Simulation summary

crystal & space group & system & method & remark & result & expt. \\
\hline
trigonal In$_{2}$Ga$_{2}$As$_{3}$Sb & P3m1, no. 156 & -1% (0001) biaxial strain & DFT-PBEsol & without LO-TO splitting & highest Γ-point phonon frequency 246 1/cm & - \\
cubic MnRuCoAl & F$\bar{4}$3m, no. 216 & - & r2SCAN+SOC & - & D(E) averaged from about 0.2 eV below to about 0.2 eV above E$_{F}$ 0.922 states/eV per atom; maximum site-projected spin moment 2.918 Bohr magnetons; highest atom-resolved orbital moment m$_{L}$ in absolute value 0.041 Bohr magnetons & - \\
WTiSi2 & P21/m & - & PET-OMat-S (machine-learned potential) & - & B$_{0}$ 185 GPa & - \\
orthorhombic nickel monosilicide & Pnma, no. 62 & uniaxial strain ∥ [100]: -2% & DFT (r2SCAN) & - & a 5.033 Å; b 3.382 Å; unit-cell edge length c 5.556 Å; ρ 6.096 g/cc; mean NN distance 2.258 Å; shortest Ni–neighbor distance in the first coordination shell 2.258 Å & NiSi (Pnma): a = 5.15, b = 3.35, c = 5.6 Å (powder, X-ray diffraction, on the paper's own axes); unstrained NiSi (B31 (MnP type), Pnma): density 5.86 g/cm³ \\